Simulation summary

Task: estimate the GGA-PBEsol result for monoclinic HfTi3N4 in C2/m (biaxially strained by +2.4% in the (100) plane).
Answer: volume 10.2 Å³ per atom

Q: What does PBE+U give for orthorhombic Ca2InMnO5 in Ima2?
A: The volume is 13.5 Å³ per atom.

Q: What does MACE-MPA-0 (machine-learned potential) give for BaSrTi2O6 in Pm?
A: The volume is 12.9 Å³ per atom.

Q: What does PET-OMat-S (machine-learned potential) give for ZrSiC2 in P3m1 (+0.8% biaxial strain in the (0001) plane)?
A: The volume is 13.7 Å³ per atom.

Task: estimate the r²SCAN result for orthorhombic Cs2TaNbO6 in Pmm2 (biaxially strained by -2.4% in the (001) plane).
Answer: volume 17.8 Å³ per atom

Task: estimate the EAM (force field) result for Ag3Al5 in P4/mmm.
Answer: volume 16.7 Å³ per atom

Task: estimate the LDA result for hexagonal TaMoCo6 in P-6m2.
Answer: volume 11.0 Å³ per atom

In the lab, unstrained Ti2O3 (R-3c) shows a volume of 10.44 Å³/atom (diffraction).
Task: estimate the GGA-PBE result for corundum-type Ti2O3 in R-3c (+2% biaxial strain in the (10-10) plane).
Answer: volume 10.8 Å³ per atom

Q: What does r²SCAN give for Sr3ZrRuO7 in I4mm?
A: The volume is 14.1 Å³ per atom.

Q: What does GGA-PBEsol give for trigonal Sc2YN3 in P-3m1 (biaxially strained by +1% in the (0001) plane)?
A: The volume is 12.4 Å³ per atom.

Q: What does MACE-MPA-0 (machine-learned potential) give for HfTi3Si4 in P21/m (P21/m order with 40% unlike pairs)?
A: The volume is 15.4 Å³ per atom.

Q: What does GGA-PBEsol give for trigonal GeC in P3m1?
A: The volume is 11.9 Å³ per atom.

Q: What does WC give for trigonal Cd6S5Se in P3m1?
A: The volume is 25.2 Å³ per atom.

Q: What does GGA-PBE give for cubic MnRhCd2 in Fm-3m (pressure: 4.5 GPa)?
A: The volume is 16.5 Å³ per atom.

Task: estimate the PET-OMat-S+D3(BJ) (machine-learned potential) result for hexagonal InGaSeTe in P-6m2 (biaxially strained by -0.5% in the (0001) plane).
Answer: volume 29.5 Å³ per atom

Task: estimate the SevenNet-l3i5 (machine-learned potential) result for Sc4O3S3 in P2/m.
Answer: volume 15.8 Å³ per atom

Experiment gives unstrained Ta2O5 (Pmmm) a volume of 12.73 Å³/atom (diffraction).
Task: estimate the CHGNet 0.3.0 (machine-learned potential) result for orthorhombic Ta2O5 in Cmmm (-1% uniaxial deformation along [010]).
Answer: volume 14.1 Å³ per atom

Task: estimate the PET-OMat-S (machine-learned potential) result for Ni4SiGe3 in Pm (+1% uniaxial strain along [010]).
Answer: volume 13.3 Å³ per atom

Q: What does optB88-vdW give for rock salt HfC in Fm-3m?
A: The volume is 12.5 Å³ per atom.

Task: estimate the GFN1-xTB (tight binding) result for tetragonal In5AlP6 in P-4m2 (pressure: 6 GPa).
Answer: volume 23.8 Å³ per atom

Q: What does PET-OMat-S+D3(BJ) (machine-learned potential) give for trigonal Ga4TeSe2S in P3m1?
A: The volume is 25.1 Å³ per atom.

Q: What does MACE-MPA-0 (machine-learned potential) give for monoclinic Sn2CGe in Pm (pressure: 3 GPa)?
A: The volume is 19.2 Å³ per atom.

Task: estimate the LDA result for W3Ge2Si4 in Cm (at 2 GPa).
Answer: volume 13.6 Å³ per atom

Task: estimate the PET-OMAD-S (machine-learned potential) result for orthorhombic SrPbAsI in Pmm2 (pressure: 1 GPa).
Answer: volume 42.8 Å³ per atom

Task: estimate the r²SCAN result for cubic K3SbCl6 in Fm-3m.
Answer: volume 34.3 Å³ per atom

As measured, SiC (F-43m) has a volume of 10.35 Å³/atom (diffraction).
Task: estimate the LDA result for 3C-SiC.
Answer: volume 10.1 Å³ per atom

Experiment gives unstrained InSb (F-43m) a volume of 33.85 Å³/atom (diffraction).
Task: estimate the r²SCAN result for wurtzite InSb in P63mc (+1.5% uniaxial strain along [1-100]).
Answer: volume 35.5 Å³ per atom

Q: What does GGA-PBEsol give for cubic Ag3Hg in Pm-3m?
A: The volume is 17.6 Å³ per atom.

Task: estimate the vdW-DF-C09 result for hexagonal SiGeC2 in P-6m2 (biaxially strained by -2.25% in the (10-10) plane).
Answer: volume 14.2 Å³ per atom

Task: estimate the GGA-PBEsol result for tetragonal Sn2GeSi in P-4m2 (-1% uniaxial deformation along [110]).
Answer: volume 27.6 Å³ per atom

As measured, Nd2NiO4 (Cmce) at ambient pressure has a volume of 12.98 Å³/atom (diffraction).
Task: estimate the GGA-PBEsol result for orthorhombic Nd2NiO4 in Fmmm (pressure: 5 GPa).
Answer: volume 11.9 Å³ per atom

Q: What does r²SCAN give for TiTaGeSi3 in C222 (-1.5% biaxial strain in the (010) plane)?
A: The volume is 14.3 Å³ per atom.